TlCuSc2Se4 [R3m, No. 160] (element: Cu, temperature: 600, vacancies: 0) was studied in PET-MAD corrected by r2SCAN, by classical dynamics, where its logarithm of the copper tracer diffusion coefficient D* (or its upper limit) in the pristine crystal at 600 K equals -5.62 log₁₀ of cm²/s, its base-10 logarithm of the copper ion conductivity (or its upper limit) in the pristine crystal at 600 K from molecular dynamics using a DFT-corrected interatomic potential equals -1.22 S/cm and its activation energy for Cu diffusion in the perfect crystal from MD with a DFT-corrected potential equals 0.29 eV.
Si: the Si(001) surface with 1 Cl, 2 F and 1 H added, structure 50e5e0 was studied in r2SCAN meta-GGA, where its total energy change from the initial state equals -1.87 eV.
Nd2BeTiO6 [C2/m, No. 12] was studied in r2SCAN meta-GGA, where its crystallographic density D_x equals 6.83 g/cm³.
2H-MoS2 [P63/mmc] was studied in HSE06 hybrid DFT, where its computed VBM–CBM gap equals 1.47 eV.
Ta2NbBi [Pmm2, No. 25] (without spin polarization) was studied in r2SCAN+rVV10, where its computed VBM–CBM gap equals 0.00 eV.
Ba3NiIr [R3m, No. 160] was studied in r2SCAN+rVV10, where its E_f equals -0.11 eV/atom.
Within r2SCAN meta-GGA, the (101) surface of TaON [P2_1, No. 4] is found to have a specific surface energy of 1.61 J/m^2.
HfO2: the (−111) surface of monoclinic HfO2 with 1 C, 2 F and 3 H added, structure 6ebe89 was studied in our DFT code (PBEsol), where its total energy change from the initial state equals -1.40 eV.
Within HSE06 hybrid DFT, InAsO4 [I4_1/amd, No. 141] is found to have a computed smallest direct gap of 3.93 eV.
Within PET-MAD, by heating in classical dynamics, RbBaBiF6 [P-6, No. 174] (temperature: 1200) is found to have a temperature of the first symmetry change of the time-averaged structure in molecular dynamics with a universal interatomic potential of 788 K.
Within r2SCAN meta-GGA, EuMo6S8 [R-3] (remark: the magnetic order is undecided) is found to have a largest site-resolved magnetic moment of 6.64 Bohr magnetons, a magnetic polarization J of 0.25 T, an absolute spin polarisation at the Fermi level of 34 % and an energy advantage of parallel spin alignment over the best alternative arrangement of 3 meV per magnetic atom.
Within r2SCAN meta-GGA, BaLaCuO4 [C2/m, No. 12] is found to have a mean atomic volume of 14.0 Å³/atom.
C40 TaSi2 was studied in GGA-PBE, where its net magnetization equals 0.00 μB per atom.
Cu6Ga4S9 [P1, No. 1] (without spin polarization) was studied in r2SCAN meta-GGA, where its mean atomic volume equals 18.2 Å³/atom.
Within r2SCAN meta-GGA, Ca2CdF6 [Immm] is found to have a crystallographic density D_x of 4.25 g/cm³, an energy relative to competing phases of 2 meV atom⁻¹ and a cohesion energy of 4.83 eV/atom.
GaAs with Mg impurities at 10^15.5 cm⁻³, grown at 550 °C under conditions corresponding to 0.42 on a scale from anion-poor (0) to anion-rich (1) was studied in VASP (PBEsol) (remark: in holes, at the solubility limit), where its log₁₀(doping limit/cm⁻³) equals 18.80.
A neutral N vacancy in CaInN [P4/nmm] was studied in r2SCAN+rVV10, where its vacancy-induced change in total magnetic moment equals 0.00 Bohr magnetons.
Within GGA-PBE, CsY2Te3 [P6_3/mmc, No. 194] is found to have a net magnetization of 0.00 μB per atom.
Within GGA-PBE, the (10-13) surface of La4Cu2S3 [P-3m1, No. 164] is found to have a specific surface energy of 1.01 J/m^2.
Within r2SCAN meta-GGA, PdHf2Te2 [I4/mmm, No. 139] is found to have a mean atomic volume of 24.1 Å³/atom.
KAg2TaS4 [I-42m, No. 121] was studied in r2SCAN+rVV10, where its mean atomic volume equals 24.3 Å³/atom.
CaTaAs2F13 [P1] was studied in HSE06 hybrid DFT, where its computed VBM–CBM gap equals 5.29 eV.
Within r2SCAN meta-GGA, CeAgSi [P-62m, No. 189] is found to have an E_f of -0.52 eV/atom.
Within r2SCAN+rVV10, davemaoite (CaSiO3) [Pm-3m, No. 221] is found to have a mean atomic volume of 9.1 Å³/atom. In the lab, CaSiO3 (P-1) shows a volume of 13.26 Å³/atom (diffraction).